DFT results

| Crystal | Symmetry | Theory | Result | lab value |
|---|---|---|---|---|
| K2MgH2F2 | I4/mmm | DFT-PBEsol | ε(0) 7 | - |
| diamond cubic Si | Fd-3m | DFT-r2SCAN | cell volume per atom 20 Å³/atom | volume 20.02 Å³/atom (298 K, diffraction) |